With HISS, we obtain for HfPt2S6 (C2/m) a calculated E_g^dir of 2.605 eV.
Calculations on VAl2F4 (I4/mmm) with LDA+SOC yield a max. atomic spin moment m_s of 2.042 Bohr magnetons and a magnitude of the largest atomic orbital magnetic moment of 0.050 Bohr magnetons.
Calculations on HfSnS4 (P3m1) with SCAN0 yield a calculated energy band gap of 2.89 eV.
With GGA-PBEsol, we obtain for SrZrPt2 (P4/mmm) a room-temperature resistivity of 17.0 μΩ cm.
With GGA-PBEsol, we obtain for LaAgCuZn3 (P-6m2) an average DOS within approximately ±0.2 eV of the Fermi level of 0.495 states/eV per atom, a Hill shear modulus of 41.68 GPa, an aggregate Young's modulus Y (VRH) of 108.8 GPa, a stiffness matrix element C11 of 143.0 GPa, a stiffness matrix element C12 of 63.99 GPa and a stiffness matrix element C13 of 65.18 GPa.
With r²SCAN, we obtain for IrPtAl2 (Cmmm) a formation energy of -1.01 eV atom⁻¹.
Calculations on PbZn3Te2Se2 (Cmm2) with GGA-PBEsol yield an average volume per atom of 27.3 Å3/atom.
With HSE06+D3(BJ), we obtain for CdHg3O4 (Pm) a lowest optical phonon frequency at Γ (imaginary shown as negative) of -40.32 cm^-1.
As measured, unstrained PtMn (tetragonal, P4/mmm) has an ordered moment of 4.3 μB (for Mn, 290 K). With rev-vdW-DF2, we obtain for CuAu-I-type PtMn (uniaxial [001] strain of -1.6%) (remark: doubtful: the run may have ended in a false, metastable or unconverged electronic or spin state) an average DOS within approximately ±0.4 eV of the Fermi level of 0.558 states/eV per atom and a max. atomic spin moment m_s of 3.611 Bohr magnetons.
Calculations on Rb2LiAlF6 (P-3m1) with DD-PBE0+SOC yield a calculated E_g^dir of 13.10 eV.
Calculations on Sr2PdSe (R-3m) with GGA-PBEsol yield a K_0 of 42 GPa.
With HSE, we obtain for Mn3HgS3Te (Pmm2) (remark: not the ground state) an average volume per atom of 25.7 Å3/atom.
Calculations on Ge2BiGaTe5 (Cm) with DFT-LDA yield a direction-averaged hole mass m_h (harmonic mean) of 0.298 mₑ.
Calculations on ScRhPtSn (I-4m2) with r²SCAN yield a phonon-limited in-plane resistivity ρ_ab at room temperature of 59.39 μΩ cm, a phonon-limited resistivity along the c axis at room temperature of 22.29 μΩ cm, an electron-phonon coupling strength λ of 0.236 and a conduction-electron mean free path at room temperature of 8.630 nm.
With r²SCAN, we obtain for beta-tellurium trioxide an ε(0) of 12.6.
As measured, unstrained ZrGeO4 (I41/a) has a volume of 10.41 Å³/atom (diffraction). With GGA-PBEsol, we obtain for ZrGeO4 (zirconium germanate) (I41/a) (under biaxial strain of -1.5% in the (001) plane) an average volume per atom of 10.2 Å3/atom.
With vdW-DF-cx, we obtain for BePbSn2Te4 (P2/m) (remark: doubtful: it includes the strain energy of another functional's geometry) a formation energy of -0.15 eV atom⁻¹.
With LDA (VWN), we obtain for Ti3MoNi2 (P4/mmm) an average DOS within approximately ±0.4 eV of the Fermi level of 1.109 states/eV per atom.
With r2SCAN+rVV10, we obtain for BaZnGa2Al (I-4m2) a calculated energy band gap of 0.00 eV.
With HSE, we obtain for ordered In0.5Al0.25Ga0.25Te0.25Se0.75 (Cm) an average volume per atom of 29.5 Å3/atom.
Calculations on Au7Cu (Fmmm) with r²SCAN yield a lowest optical phonon frequency at Γ (imaginary shown as negative) of 34.40 cm^-1.
Calculations on B2NP (Pmc21) with GGA-PBEsol yield a longitudinal acoustic velocity (polycrystalline average) of 12.77 km s⁻¹, a polycrystalline transverse sound velocity of 8.217 km s⁻¹ and an elastic Debye temperature θ_D of 1312 K.
With HSE, we obtain for LiYCu4 (F-43m) a K_0 of 79 GPa.
In experiments on YS (Fm-3m), the volume is 20.65 Å³/atom (diffraction). With DFT-LDA, we obtain for B1 yttrium monosulfide an average volume per atom of 19.9 Å3/atom.
As measured, CuInSe2 (chalcopyrite, I-42d) at ambient pressure has a band gap of 1.0 eV (298 K). With r2SCANh, we obtain for chalcopyrite copper indium diselenide (I-42d) (1 GPa) a calculated energy band gap of 0.67 eV.
Calculations on Ru2Co2Ni (P2/m) with GGA-PBEsol yield a K_0 of 261 GPa.
With mBEEF, we obtain for 1T-hafnium disulfide (under biaxial strain of -0.75% in the (0001) plane) a calculated E_g^dir of 2.286 eV.
Calculations on Ag5PdSn2 (I4/mmm) with DFT-LDA yield a formation energy of -0.10 eV atom⁻¹.
With r²SCAN, we obtain for AgHfNbO5 (C2/c) an average distance from Nb to its 4 nearest neighbors of 1.847 Å.
Calculations on AgZn2I5 (P1) (4.5 GPa) with HSE yield a calculated energy band gap of 3.15 eV.
Calculations on Heusler MnCu2Sb with HSE yield a calculated energy band gap of 0.00 eV.
With MS2, we obtain for TaRh2Al (P4/mmm) an average DOS within approximately ±0.2 eV of the Fermi level of 0.487 states/eV per atom and a mean Fermi velocity ⟨v_F⟩ of 6.175 10⁵ m/s.